Calculated properties

B2 CoAl (Pm-3m)
functional: DFT-r2SCAN
average DOS within approximately ±0.2 eV of the Fermi level: 0.355 states/eV per atom
mean carrier speed at the Fermi energy: 3.293 10⁵ m/s

VTi2HfO8 (Cmmm, orthorhombic)
functional: DFT (LDA)
highest spin moment of any atom: 0.733 μB

ordered SrZr0.5Ti0.5O3 (P4/mbm, tetragonal)
functional: DFT-PBEsol
crystallographic density D_x: 5.362 g/cm3
⟨d_NN⟩: 2.113 Å
length of lattice vector a: 5.613 Å
c-axis length: 8.065 Å

ScLaO3 (P3m1, trigonal), P = 4 GPa
functional: DFT-r2SCAN
calculated bandgap energy: 4.04 eV
experiment: ScLaO3 (Pnma) at ambient pressure: band gap 6.0 eV (onset of optical conductivity)

Mn3CdTe4 (P-3m1, trigonal), NM calculation
functional: DFT-r2SCAN
average DOS within approximately ±0.4 eV of the Fermi level: 0.668 states/eV per atom

MnKH3 (Pm-3m, cubic), AFM, alternating (001) planes
functional: DFT-PBEsol
magnetization M: 0.00 μB/atom

ordered InP0.5As0.5 (I-42d, tetragonal), (100) in-plane biaxial strain of +1.6%
functional: GFN1-xTB (tight binding)
V/N: 27.5 Å³/atom

Al4B3P7 (Cm, monoclinic), (001) in-plane biaxial strain of +1%
functional: PBE+D3
calculated bandgap energy: 0.99 eV

CoCrSeTe (P3m1, trigonal)
functional: PW91
average DOS within approximately ±0.2 eV of the Fermi level: 0.444 states/eV per atom
mean carrier speed at the Fermi energy: 2.810 10⁵ m/s
near-E_F spin polarization: 28.03 %
highest spin moment of any atom: 3.047 μB

ordered Ge0.2Si0.8C (R3m, rhombohedral)
functional: GFN1-xTB (tight binding)
bulk modulus B_0: 196 GPa

Ir3Ti3Ge2Si (P3, trigonal), with the lattice vectors of Ti3Co3Ge2Si
functional: optB88-vdW
average DOS within approximately ±0.2 eV of the Fermi level: 0.581 states/eV per atom

LaLuO3 (P3m1), +1% biaxial strain in the (0001) plane
functional: PET-OMat-S (machine-learned potential)
ΔE vs. the undeformed cell: 2.313 meV per atom
average in-plane stress (σ_xx + σ_yy)/2 (tensile > 0): 2.500 GPa